Calculated properties

AgCuHgSnS4 (space group I-4), +0.5% biaxial strain in the (100) plane
functional: DFT-PBEsol
remark: without LO-TO splitting
maximum zone-center phonon frequency (no LO-TO splitting): 328 cm^-1

InLi$_2$Pt (space group P4/mmm)
functional: MACE-MPA-0 (machine-learned potential)
remark: without LO-TO splitting
maximum zone-center phonon frequency (no LO-TO splitting): 392 cm^-1

Ti2Rh (space group I4/mmm), -3.6% biaxial strain in the (001) plane
functional: hybrid DFT (HSE06)
average Fermi velocity: 5.748 10⁵ m/s
E(ε) − E(0): 40.93 meV/atom
mean in-plane stress σ$_∥$ (positive = tensile): -12.23 GPa

SnLu$_2$MgO$_6$ (space group R$\bar{3}$), in the MgLa$_2$SnO$_6$ lattice
functional: DFT (r2SCAN)
calculated electronic band gap: 4.07 eV

BaRuAs (space group P4/nmm)
functional: DFT (LDA)
ΔE$_f$: -0.69 eV per atom

LaCsSeTe (space group R3m)
functional: DFT (LDA)
ΔE$_f$: -1.64 eV per atom

half-Heusler PtScSb (space group F$\bar{4}$3m)
functional: SCAN+rVV10
cell volume per atom: 20.8 Å³/atom

GaInSc$_5$N$_7$ (space group R3m)
functional: DFT (r2SCAN)
cell volume per atom: 11.3 Å³/atom

Zr3S2SeTe3 (space group R3)
functional: rVV10
C$_{33}$: 41.11 GPa
C$_{44}$: 10.50 GPa
Poisson's ratio (Voigt–Reuss–Hill average): 0.249

VRb$_2$Cl$_3$F (space group Immm), under uniaxial strain of +2.4% in the [001] direction, other dimensions fixed
functional: DFT (r2SCAN)
remark: not the ground state; without LO-TO splitting
maximum zone-center phonon frequency (no LO-TO splitting): 358 cm^-1

Rh$_2$BaGeAs (space group I4mm)
functional: MACE-MPA-0 (machine-learned potential)
cell volume per atom: 22.1 Å³/atom

TaScMg$_2$O$_6$ (space group R3)
functional: DFT-PBEsol
cell volume per atom: 10.9 Å³/atom

InCa$_3$O (space group Pm$\bar{3}$m)
functional: hybrid DFT (HSE06)
density of electronic states g(E) within roughly 0.2 eV on either side of the Fermi level: 0.528 states/eV per atom

CdBeSeTe (space group Pmm2), +0.5% (100) biaxial strain
functional: r2SCAN+D3(BJ)
calculated electronic band gap: 1.42 eV

LiIn3Mn4Sn4 (space group I4mm)
functional: DFT (r2SCAN)
calculated electronic band gap: 0.00 eV

CdVI$_4$ (space group C2/m)
functional: rVV10
ΔE$_f$: -0.86 eV per atom

LuInV2O8 (space group I-4m2)
functional: r2SCAN+rVV10
remark: doubtful: the cell and its end members may not have kept one structure
LuVO$_4$–InVO$_4$ mixing energy (I41/amd endmembers as reference): 6.355 meV/atom

Al$_2$GeSe (space group I$\bar{4}$2d), +3% (001) biaxial strain
functional: DFT (r2SCAN)
remark: without LO-TO splitting
maximum zone-center phonon frequency (no LO-TO splitting): 379 cm^-1

Fe$_2$O$_3$ (space group R$\bar{3}$c)
functional: vdW-DF2
density of electronic states g(E) within roughly 0.2 eV on either side of the Fermi level: 0.778 states/eV per atom
spin polarization near E$_F$: -99.85 %
largest local magnetic moment (spin contribution): 0.934 μ_B
experimental value: ordered moment 4.9 μB (hematite, for Fe, bulk)

InNb$_5$ (space group P4/mmm)
functional: PET-MAD-S 1.6 (machine-learned potential)
lowest q = 0 optical phonon frequency ν$_{opt}$ (minus sign if imaginary): 66.90 cm^-1

ordered ZnGeP$_{1.5}$Sb$_{0.5}$ (space group C2)
functional: DFT-PBEsol
ΔE$_f$: -0.12 eV per atom

GeTe$_3$ (space group P4/mmm)
functional: DFT (r2SCAN)
cell volume per atom: 29.9 Å³/atom

MoCaSr$_2$O$_6$ (space group C2/m)
functional: DFT (r2SCAN)
remark: without LO-TO splitting
maximum zone-center phonon frequency (no LO-TO splitting): 798 cm^-1

ThSe$_2$Cl$_2$ (space group C2/m), -3% (001) biaxial strain
functional: r2SCAN+D3(BJ)
E(ε) − E(0): 11.75 meV/atom
mean in-plane stress σ$_∥$ (positive = tensile): -2.192 GPa

AlOCl (space group Pmmn)
functional: rev-vdW-DF2
cell volume per atom: 14.9 Å³/atom
experimental value: volume 16.71 Å³/atom (diffraction)

HfMgN$_2$ (space group R$\bar{3}$m)
functional: DFT-PBEsol
calculated direct gap E$_g$,dir: 2.345 eV

ordered Zr$_2$As$_{0.25}$P$_{0.75}$ (space group I4mm)
functional: MACE-MPA-0 (machine-learned potential)
transverse elastic wave velocity in the polycrystal: 3.261 km s⁻¹
θ$_D$^el: 412.0 K

AlIn$_3$N$_3$As (space group Pm)
functional: SOGGA11
density of electronic states g(E) within roughly 0.2 eV on either side of the Fermi level: 0.163 states/eV per atom

WZnO$_4$ (space group I4$_1$/a)
functional: PET-OMAD-S (machine-learned potential)
cell volume per atom: 11.0 Å³/atom
experimental value: WZnO4 (P2/c): volume 11.07 Å³/atom (293 K, diffraction)

Cu$_2$POF$_5$ (space group Imm2)
functional: PBEsol+D3(BJ)
remark: doubtful
hole conductivity effective mass (directional harmonic mean): 4.308 m₀

GaRuSr$_2$ (space group R3m), -0.75% (0001) biaxial strain
functional: PET-MAD-S 1.6 (machine-learned potential)
cell volume per atom: 32.2 Å³/atom

TaHfTiSe$_6$ (space group P3m1)
functional: PET-OMat-S (machine-learned potential)
remark: doubtful: it includes the strain energy of another functional's geometry
ΔE$_f$: -1.05 eV per atom